DFT results

| Formula | Symmetry | System | Method | Remark | Result | experiment |
|---|---|---|---|---|---|---|
| half-Heusler MgAuSn | F-43m | - | PBE | - | ρ 8.191 g/cm^3; average nearest-neighbor distance 2.818 Å; lattice parameter along the a axis 6.509 Å; ⟨d⟩ from the Au site to its 8 NNs 2.818 Å | a = 6.41 Å (diffraction) |
| ZnIn6GeN8 | P3m1 | - | PBE | - | formation energy from the elements 0.07 eV/atom | - |
| LaLuO3 (lanthanum lutetium oxide) | P2_1/m | - | HSE06@PBE | - | computed bandgap energy 5.86 eV | LaLuO3 (perovskite, Pnma): optical gap = 5.6 eV |
| antifluorite dilithium telluride | - | uniaxial strain ∥ [001]: +0.75% | PBEsol+D3(BJ) | - | atomic volume 21.3 Å^3/atom | unstrained Li2Te (Fm-3m): volume = 22.93 Å³/atom (diffraction) |
| C14 Laves phase TiFe2 | - | -4.5% biaxial strain parallel to (0001) | EAM (force field) | - | atomic volume 12.6 Å^3/atom | unstrained TiFe2 (P63/mmc): volume = 12.89 Å³/atom (diffraction) |
| Ti3NO3 | R-3m | - | LDA | - | atomic volume 10.4 Å^3/atom | - |
| tetragonal lead titanium oxide | P4mm | uniaxial strain ∥ [110]: +1.6% | PET-OMat-S (machine-learned potential) | doubtful: it relaxed to a cell whose proportions differ from the given one's by over 8% | atomic volume 14.0 Å^3/atom | unstrained PbTiO3 (P4mm): volume = 12.62 Å³/atom (298 K, diffraction) |
| Hf2V2GeSi | P4mm | - | r2SCAN | - | mean density of states in a window of roughly ±0.2 eV centred on EF 0.391 states/eV per atom | - |
| LiI | Fm-3m | at 2 GPa | PBEsol | - | static relative permittivity 10.8 | LiI (Fm-3m) at ambient pressure: static permittivity = 16.85 |
| ordered InP0.8As0.2 | Cm | - | GFN1-xTB (tight binding) | - | θD from elastic constants 245.1 K | - |
| MoReS4 | - | freestanding sheet, biaxially strained in plane by +2% | PET-OMAD-S (machine-learned potential) | - | lowest q = 0 optical phonon frequency ν_opt (minus sign if imaginary) 100.3 1/cm | - |
| HfMoN2 | P-3m1 | ordered P-3m1 structure with 25% unlike-atom pairs | SCAN | - | mean density of states in a window of roughly ±0.4 eV centred on EF 0.382 states/eV per atom | - |
| InFe2GaO6 | P-3m1 | -1.5% biaxial strain parallel to (10-10) | PBE | - | atomic volume 11.0 Å^3/atom | - |
| bcc elemental iron | Im-3m | - | PBE | - | total magnetic moment per atom 2.20 μB/atom | saturation moment per atom = 2.2 μB (bcc) |
| In2Cu | P-3m1 | - | PBE | - | atomic volume 21.4 Å^3/atom | - |
| Sb2SSeI2 | - | freestanding sheet, biaxially strained in plane by +1.5% | HSE06@PBE | - | computed bandgap energy 2.27 eV | - |
| Ga2AlAs3 | P3m1 | - | r2SCAN | - | computed smallest direct gap 1.244 eV | - |
| Ga2AlBN4 | P-6m2 | - | rev-vdW-DF2 | - | computed smallest direct gap 1.513 eV | - |
| AgNS2 | Imm2 | - | r2SCAN+D3(BJ) | - | ρ 4.358 g/cm^3; average nearest-neighbor distance 1.771 Å; lattice parameter along the a axis 2.794 Å; unit-cell edge length b 9.729 Å; lattice constant c 5.214 Å; average first-shell bond length around the S site 1.649 Å | - |
| ordered Hg0.75Zn0.25 | Pm-3m | - | r2SCAN | doubtful: it includes the strain energy of another functional's geometry | formation energy from the elements 0.18 eV/atom | - |
| BaSr2Zr3O9 | P4/mmm | - | rigid-ion Morse (force field) | - | G_VRH 101.4 GPa; modulus of elasticity (Hill average) 256.4 GPa; elastic tensor component C11 391.5 GPa; elastic tensor component C12 76.46 GPa; elastic tensor component C13 75.49 GPa; elastic tensor component C33 392.0 GPa | - |
| BaYMn2O5 | P4/mmm | uniaxial strain ∥ [001]: -2.4% | PBEsol | not the ground state | lattice parameter along the a axis 3.875 Å; lattice constant c 7.206 Å; ρ 6.387 g/cm^3; average nearest-neighbor distance 2.091 Å; distance from manganese to the closest atom in its first coordination shell 1.946 Å; maximum first-shell Mn–neighbour separation r_max 2.006 Å | - |
| WTiV2O8 | P2/m | uniaxial strain ∥ [001]: +3% | PBE | - | atomic volume 10.7 Å^3/atom | - |
| Ti2Co3Al3 | P-4m2 | +1.5% (001) biaxial strain, out-of-plane dimension fixed | EAM (force field) | - | E_strain 5.695 meV/atom; mean in-plane stress σ∥ (positive = tensile) 3.949 GPa | - |